r2SCAN meta-GGA predicts that monoclinic GePN₃ [P2₁] has a bulk modulus of 121 GPa. r2SCAN meta-GGA gives a neutral Ti vacancy defect in monoclinic Ti₄Ge₃Si [P2₁/m] (Ti-rich limit) a formation energy E_f of 2.4 eV. the study of adsorption in the RPA (on RPBE's orbitals and r²SCAN+rVV10's structures) predicts that the (101̄4) facet of alpha-NaFeO2-type HfSrN₂ (sites: 1) has an E_ads(H) from the RPA of 0.01 eV. r2SCAN meta-GGA predicts that the (010) facet of monoclinic RuNb₄Ta₄ [C2/m] has a specific surface energy of 2.5 J/m^2. the study of adsorption in HSE06 (starting from r²SCAN's structures) gives the (011̄2) facet of trigonal Ir₂MoTi₃ [P3̄m1] a HSE06 adsorption energy of H of -1.374 eV. DFT (PBEsol) predicts that the (104) facet of tetragonal Ir₂SrGe₂ [I4/mmm] has a specific surface energy of 1.3 J/m^2. r²SCAN+U gives Li7W5O16 [P-1] a density of 6.58 g cm⁻³ and a signed distance to the hull of all other phases (positive above) of 97 meV atom⁻¹. r2SCAN meta-GGA predicts that trigonal Sc₁₅LiC₈ [P3m1] has an E_f of -0.5 eV per atom. r²SCAN+rVV10 predicts that Na3Fe4CrO9 [C2/c] has a V/N of 12 Å³ per atom. r2SCAN meta-GGA predicts that the (012) facet of orthorhombic Au₃Pd₇Mn₂ [Fmmm] has a specific surface energy of 1.5 J/m^2. r2SCAN meta-GGA gives an interstitial Si atom in monoclinic Ni₄B₃ a ΔM_tot of the cell on adding one Si atom of 0.00 μ_B. DFT (PBEsol) predicts that orthorhombic magnesium heptaboride (MgB₇) [Imma] has a bulk modulus of 189 GPa. r2SCAN meta-GGA predicts that tetragonal Ni₉Mn₂W [P4/mmm] has a mean E_vac for a set of vacancies of 1.74 eV. r2SCAN meta-GGA predicts that the (11-20) surface of CuInAl4S8 [R3m] has a specific surface energy of 0.6 J/m^2. r²SCAN+rVV10 predicts that monoclinic Bi₂Y₂O [C2/m] has a V/N of 26 Å³ per atom. RPBE gives the (001) facet of tetragonal La₄Sb₂Te [I4̄2d] a RPBE-calculated hydrogen adsorption energy ΔE_H* of -0.65 eV. r²SCAN+rVV10 predicts that InTaS2 [P-6m2] has a V/N of 20 Å³ per atom. r2SCAN meta-GGA gives cubic zinc thioaluminate (ZnAl₂S₄) [Fd3̄m] a bulk modulus of 95 GPa. r²SCAN+D4 predicts that rhombohedral antimony trisulfide (Sb₂S₃) [R3̄m] has a net magnetic moment μ of 0.0 μB/atom. r2SCAN meta-GGA gives orthorhombic SnNi₂Tb₂ [Immm] a density of 9.29 g cm⁻³, a signed distance to the hull of all other phases (positive above) of 12 meV atom⁻¹ and a D(EF) of 0.63 per eV per atom. DD-r²SCANH with spin-orbit coupling gives monoclinic bismuth tungstate (Bi₂WO₆) [C2/m] an Eg^dir − Eg (DD-r2SCANH) of 0.23 eV. In the lab, Cr2Mo3O12 (monoclinic P2_1/a (alpha), P21/c) shows a bulk modulus of 28.7 GPa (high-pressure synchrotron powder XRD). r²SCAN+U predicts that orthorhombic Cr2Mo3O12 [Pbcn] has a bulk modulus of 42 GPa. r²SCAN+U predicts that monoclinic V₃InO₉ [C2/c] has a computed direct gap Eg^dir of 3.13 eV and a bandgap calculated with spin–orbit coupling (SOC) of 3.10 eV. r²SCAN+rVV10 predicts that Fe3NiN [Pm-3m] has a bulk modulus of 209 GPa.